Calculated properties

Cu$_8$AgAu [P2/m, no. 10] by HSE03 → density of states within about 0.2 eV of the Fermi energy 0.232 states/eV per atom
Kr (krypton) [P6$_3$/mmc, no. 194], external pressure of 0.5 GPa by TASK → m$_e$* 0.49 mₑ [lab value: Kr (solid, Fm-3m) at ambient pressure: electron mass 0.5 m_e (from Wannier series of methyl iodide impurity, impurity absorption spectra)]
RbCuF6 [R-3] by PBEsol+DMFT → maximum long-time d-shell magnetic moment in the paramagnetic phase 0.000 μB, largest unscreened (instantaneous) d-shell local moment 1.103 μB
YLuO3 [Pnma], -1.5% biaxial strain in the (100) plane by DFT (r2SCAN) → d$_{max}$ from Lu to its first coordination shell 2.235 Å, strain along the (100) plane normal 1.014 %
ordered Ta$_{0.5}$Nb$_{0.5}$W [Pmmm, no. 47] by SG4 → computed energy band gap 0.00 eV
Ti$_9$Hg$_3$CN$_2$ [P$\bar{3}$m1, no. 164] by hybrid DFT (HSE06) → ΔH$_f$ -0.82 eV per atom
KBaSrO$_6$At [F$\bar{4}$3m, no. 216] by DFT (PBEsol) → lowest q = 0 optical phonon frequency ν$_{opt}$ (minus sign if imaginary) -177.4 cm^-1, orientationally averaged electronic relative permittivity ε$_r$,∞ 3.806, n$_∞$ (orientational average) 1.951, n$_e$ − n$_o$ 0.000
ScSeS [P$\bar{1}$, no. 2] by DFT (PBEsol) → G$_{VRH}$ 35.82 GPa, E$_{VRH}$ 88.89 GPa, Voigt-Reuss-Hill Poisson ratio ν$_{VRH}$ 0.241, polycrystalline P-wave velocity 4.946 km/s, isotropic aggregate V$_S$ 2.891 km/s, Debye temperature from elastic constants 350.8 K
AlWN$_3$ [Pmc2$_1$, no. 26] by PET-MAD-S 1.6 (machine-learned potential) → lowest q = 0 optical phonon frequency ν$_{opt}$ (minus sign if imaginary) 84.52 cm^-1
SrLa$_2$Cu$_3$Ag$_3$ [P$\bar{6}$2m, no. 189], +1.6% [11$\bar{2}$0] uniaxial strain, lateral dimensions fixed by DFT (r2SCAN) → computed energy band gap 0.00 eV
GeCl$_3$ [R$\bar{3}$, no. 148] by evGW0@r²SCAN → computed min. direct gap 7.128 eV
MgVO$_3$ [R$\bar{3}$, no. 148], alternating spin-up and spin-down (10$\bar{1}$0) planes by hybrid DFT (HSE06) → mean atomic volume 9.9 A^3/atom [lab value: MgVO3 (Cmmm): volume 13.88 Å³/atom (diffraction)]
K$_3$TaSe$_4$ [I$\bar{4}$2m, no. 121] by DFT (PBEsol) → m$_e$* 1.03 mₑ
Rb$_2$GeBr$_2$I$_2$ [I4/mmm, no. 139], (001) plane strained biaxially by +2% by PET-OMat-S (machine-learned potential) → total energy per atom referenced to zero strain 3.517 meV/atom, avg. in-plane stress (+ = tension) 0.646 GPa
CdSnTe$_2$ [P4/mmm, no. 123] by DFT (r2SCAN) → density of states within about 0.2 eV of the Fermi energy 0.183 states/eV per atom, Fermi-surface average of v$_F$ 7.260 10⁵ m/s, G$_{VRH}$ 24.70 GPa, E$_{VRH}$ 63.36 GPa, c$_{11}$ 80.36 GPa, c$_{12}$ 43.99 GPa
Zn$_2$SnAs$_3$ [Cm, no. 8], Cm-ordered by DFT (PBEsol) → mean atomic volume 23.9 A^3/atom
Nb$_2$Pd$_3$Pt$_3$ [Pmmm, no. 47] by AM05 → density of states within about 0.2 eV of the Fermi energy 0.474 states/eV per atom
Sc$_6$Bi$_2$SbTe$_3$ [C2/m, no. 12], (001) plane strained biaxially by -4.5% by DFT-LDA → computed energy band gap 0.00 eV
rutile tin(IV) oxide [P4$_2$/mnm, no. 136] by DFT (PBEsol) → computed min. direct gap 0.919 eV [lab value: band gap 3.6 eV (tetragonal)]
Lu$_4$FeZn$_3$ [P4/mmm, no. 123] by r²SCAN+rVV10 → density of states within about 0.2 eV of the Fermi energy 0.629 states/eV per atom
BiVCl$_6$ [R$\bar{3}$, no. 148], -2% axial strain in the [0001] direction by HSEsol → highest spin moment of any atom 1.876 μB
La$_4$Zn$_3$ [R$\bar{3}$, no. 148] by hybrid DFT (HSE06) → mean atomic volume 28.1 A^3/atom
uranium palladium silicide UPd2Si2 [No. 139] by DFT (r2SCAN) → ΔH$_f$ -0.74 eV per atom
Rb3KCu2As2 [Pm], on the lattice of Rb3KCu2P2 by DFT (PBEsol) → reciprocal of the direction-averaged inverse hole effective mass 1.744 mₑ